Calculated properties

Q: What does DFT (r2SCAN) give for Fe2Rh3 (I4/mmm, no. 139)?
A: The ρ_calc is 10.23 g/cm3, the ΔE vs. competing phases is 12 meV per atom, the cohesive energy is 5.31 eV atom⁻¹ and the DOS at EF is 0.27 per eV per atom.

Q: What does r²SCAN with spin-orbit coupling in second variation give for K2LiCrBr6 (P-3m1, no. 164)?
A: The orbital moment mL of the most magnetic atom calculated with r²SCAN is 0.014 μB.

Task: estimate the r²SCAN+U result for CrAs3O6 (Aem2, no. 39).
Answer: magnetization M 0.0 μB/atom

Task: estimate the r²SCAN+D4 result for (SOCl2)2(Cl2) (P-1, no. 2).
Answer: mean atomic volume 25 Å3/atom

Q: What does DFT (r2SCAN) give for Hf2Ru6B (Fm-3m, no. 225)?
A: The mean atomic volume is 14 Å3/atom.

Q: What does DFT (r2SCAN) give for Tl2ZnBr4 (Ibam)?
A: The electronic contribution to the dielectric constant from r2SCAN is 4.35.

Q: What does DFT (r2SCAN) give for LuThCo8B2 (Cmmm, no. 65)?
A: The magnetization M is 0.6 μB/atom.

Task: estimate the DFT (r2SCAN) result for Li4PdCdGe2 (P-4m2, no. 115).
Answer: bulk modulus B 61 GPa

Task: estimate the DFT (PBE) result for L21 Mn2TiSi.
Answer: magnetization M 0.5 μB/atom

As measured, Li2CuO2 (Immm) has a formation enthalpy of -778.2 kJ/mol, or -1.613 eV/atom (powder, 298 K, oxide melt drop solution calorimetry).
Task: estimate the PBE+D3 result for Li2CuO2 (Immm, no. 71).
Answer: enthalpy of formation -1.4 eV atom⁻¹

Task: estimate the DFT (r2SCAN) result for Na5V3O8 (F222, no. 22).
Answer: ρ_calc 3.89 g/cm3, ΔE vs. competing phases 97 meV per atom and cohesive energy 4.91 eV atom⁻¹

Q: What does PBEsol with spin-orbit coupling, self-consistent give for AcMnGe (P4/nmm)?
A: The magnetic anisotropy constant K (PBEsol, self-consistent) is 5.79 MJ/m³ and the E_MCA per magnetic atom (self-consistent PBEsol+SOC) is 2.729 meV.